{"compound": "Tl2MgSiS4", "space_group": "I-42m", "method": "HSE06", "ΔHf [eV atom⁻¹]": -0.9}
{"compound": "MnRb2CsO4", "space_group": "I-4", "method": "HSE06", "magnetic moment per atom [μB/atom]": 0.2}
{"compound": "TaBa2RbO5", "space_group": "Immm", "system": "under biaxial strain of +1.6% in the (010) plane", "method": "r2SCAN+D3(BJ)", "remark": "without LO-TO splitting", "highest optical phonon frequency at Γ [1/cm]": 678}
{"compound": "Al3CuAs2Te2", "space_group": "P-4m2", "system": "at the lattice parameters of CuGa3As2Te2", "method": "HSE06", "lowest optical phonon frequency at Γ (imaginary shown as negative) [1/cm]": 52.79}
{"compound": "InAlY2I8", "space_group": "P-1", "method": "r2SCAN+SOC", "remark": "doubtful", "me* [mₑ]": 0.92}
{"compound": "TiBaO3", "space_group": "Amm2", "method": "RS-DDH", "computed minimum direct band gap [eV]": 4.445, "lab value": "TiBaO3 (P4mm): smallest direct gap = 3.05 eV (298 K, optical absorption)"}
{"compound": "SnNbTi2", "space_group": "P4/mmm", "method": "HSE06", "computed bandgap energy [eV]": 0.0}
{"compound": "S", "space_group": "C2/m", "method": "BEEF-vdW", "remark": "without LO-TO splitting", "highest optical phonon frequency at Γ [1/cm]": 715, "lab value": "S (Fddd): highest zone-centre phonon = 476.8 cm⁻¹ (vibrational spectroscopy below 20 K)"}